Formula & Symmetry & System & Theory & Remark & V/N [Å³/atom] & measured \\
\hline
monoclinic Al2 As5 B2 In4 Sb3 & Pm, no. 6 & - & PET-OMAD-S+D3(BJ) (machine-learned potential) & - & 24 & - \\
tetragonal Co1 Fe2 Mn2 Ni3 & P4mm, no. 99 & pressurized to 5 GPa & PBEsol & - & 10 & - \\
tetragonal Na1 O6 Si2 Y1 & P4/mmm, no. 123 & - & SevenNet-l3i5 (machine-learned potential) & - & 9 & - \\
orthorhombic Cu1 Fe2 Ni2 Pt3 & Pmmm, no. 47 & - & PBEsol & not the ground state & 13 & - \\
trigonal Ge6 O1 & P-31m, no. 162 & - & PET-OMat-S (machine-learned potential) & - & 18 & - \\
cubic Mn1 N2 O6 & Pa-3, no. 205 & +2% [111] uniaxial strain & PBEsol & - & 13 & unstrained Mn1 N2 O6 (Pa-3): volume 11.85 Å³/atom (diffraction) \\
wurtzite SiGe & - & -0.75% [1-100] uniaxial strain & LDA & - & 20 & - \\
In4GaAlN6 & Cm & - & PBEsol & - & 14 & - \\
trigonal Al6 Co1 Ru3 & P3m1, no. 156 & -0.5% [1-100] uniaxial strain & SevenNet-l3i5 (machine-learned potential) & - & 15 & - \\
C40 VSi2 & - & -1.5% (10-10) biaxial strain & LDA & - & 12 & unstrained VSi2 (P6422): volume 12.82 Å³/atom (diffraction) \\
trigonal La1 O6 S1 Ti1 & P312, no. 149 & - & PBE & - & 12 & - \\
orthorhombic Hf1 Nb2 O9 Pb3 & Cmmm, no. 65 & -2.4% (001) biaxial strain & SevenNet-0 (machine-learned potential) & - & 14 & - \\